Simulation summary

LiV3O8 (P21/m, No. 11) | AM05 | atomic volume 11.5 Å³/atom; vs measured: volume 11.48 Å³/atom (diffraction)